First-principles data

orthorhombic nickel tantalate (#65)
functional: DFT-r2SCAN
remark: not the ground state
maximum spin magnetic moment on a single atom: 1.671 Bohr magnetons
expt.: NiTa2O6 (P42/mnm): ordered moment 1.6 μB (for Ni, 1.5 K, neutron powder diffraction)

rhombohedral VHfTaSe6 (#146)
functional: rev-vdW-DF2
volume: 22.4 A^3/atom